Calculated properties

| Compound | Symmetry | System | Functional | Remark | Result | experimental value |
|---|---|---|---|---|---|---|
| Cu2O | Pn-3m | +3% uniaxial strain along [111], other dimensions held | PBE+U | - | lowest optical phonon at the zone centre (negative if imaginary) 59.93 cm⁻¹ | - |
| SnGeSi4 | Imm2 | -0.75% biaxial strain in the (001) plane | DFT (PBEsol) | - | energy relative to the unstrained cell 1.142 meV/atom; mean in-plane stress, positive in tension -1.050 GPa | - |
| germanium(IV) nitride | I-43d | - | DFT (PBE) | without LO-TO splitting | top optical phonon 808 cm-1 | Ge3N4 (Fd-3m): highest zone-centre phonon 854 cm⁻¹ (polycrystal, Raman) |
| Mg3ZnO4 | Pm-3m | -1% biaxial strain in the (001) plane | DFT-LDA | doubtful | lowest optical phonon at the zone centre (negative if imaginary) 182.0 cm⁻¹ | - |
| Pb2HfSnO6 | P4/m | - | DFT-LDA | - | hole mass (harmonic mean over directions) 0.522 m_e | - |
| K4HBr3 | P4/mmm | - | DFT (PBEsol) | - | bulk modulus 15 GPa | - |
| K3As | Fm-3m | -1% biaxial strain in the (110) plane | DFT-LDA | - | volume 29 Å³/atom | unstrained K3As (P63/mmc): volume 36.99 Å³/atom (diffraction) |
| LuScTa2O8 | C2 | (001) biaxial strain, ε = -3% | DFT (PBE) | - | mean electron mass 1.45 m_e | - |
| molybdenum(IV) telluride | - | isolated sheet, uniaxial ΔL/L_0 = +1.5% along the in-plane direction orthogonal to a shortest lattice vector | SevenNet-l3i5 (machine-learned potential) | - | energy relative to the unstrained cell 1.060 meV/atom; uniaxial stress, positive in tension 0.623 N/m | - |
| ordered In0.75Ga0.25Sb | Cm | - | vdW-DF-cx | doubtful: it includes the strain energy of another functional's geometry | energy of formation -0.1 eV/atom | - |
| spinel cadmium dichromium tetraoxide | Fd-3m | AFM stacking of FM (001) layers | r2SCAN meta-GGA | - | density 5.798 g/cm³; mean distance to the nearest neighbour 2.029 Å | CdCr2O4 (cubic, Fd-3m): density 5.79 g/cm³ (290 K) |
| ZrSnTe4 | - | sheet | PW91 | - | work function 5.3 eV | - |
| HfNbAlC | P-6m2 | P-6m2 ordering, 33% unlike pairs | r2SCAN+SOC | - | density of states within about 0.4 eV of the Fermi level 0.299 states/eV per atom | - |
| chalcopyrite copper indium disulfide | I-42d | - | LAK | - | computed smallest direct gap 0.675 eV | band gap 1.5 eV (optical absorption and thermoreflectance) |
| MgNiCl4 | - | sheet | DFT (PBE) | - | net moment 0.3 μB/atom | - |
| Nb2W2S7Se | P3m1 | +1.5% uniaxial strain along [1-100] | PBE+D3(BJ) | - | volume 18 Å³/atom | - |
| Nb3Ga | Pm-3n | same cell size and shape as V3Ga | r2SCAN meta-GGA | - | computed band gap 0.0 eV | unstrained Nb3Ga (phase not stated): band gap 0 eV (a metal, no gap) |
| beta-MgPd3 | - | - | PET-OMat-S (machine-learned potential) | - | energy of formation -0.5 eV/atom | - |
| CaGa6 | Pm-3m | - | DFT-LDA | - | volume 29 Å³/atom | - |
| ordered PbS0.5Se0.5 | R-3m | pressurized to 1 GPa | rev-vdW-DF2 | - | volume 27 Å³/atom | - |
| niobia | Pbam | - | r2SCAN meta-GGA | doubtful | hole mass (harmonic mean over directions) 4.020 m_e | - |
| ordered Zr0.25Ti0.75O2 | C222 | +3.6% [100]/[010] shear strain | HSE06 hybrid DFT | doubtful: the cells may differ in a second way, such as a distortion that only some of them made, so their differences needn't come from the stated change | computed smallest direct gap 3.803 eV | - |
| CdNi2Br6 | - | isolated sheet | HSE06 hybrid DFT | - | electron affinity 3.9 eV | - |
| MgZnO2 | R-3m | +1% uniaxial strain along [1-100] | mBJ | - | computed smallest direct gap 4.773 eV | MgZnO2 (alloy, P63mc): band gap 4.5 eV (film) |